Formula & Space group & Case & observed & Theory & Phonon-limited resistivity at 300 K [μΩ cm] \\
\hline
TiW$_4$ & No. 166 & - & - & GGA-PBEsol & 6 \\
C54 TiSi$_2$ & - & ε_[010] = +1.5%, uniaxial & unstrained TiSi2 (Fddd): resistivity = 16.9 μΩ cm (295 K) & GGA-PBEsol & 12 \\
B2 GaRu & - & at 1.5 GPa & - & GGA-PBEsol & 11 \\
Cu$_2$Mg & No. 191 & - & Cu2Mg (Fd-3m): resistivity = 5.24 μΩ cm (298 K) & GGA-PBEsol & 6 \\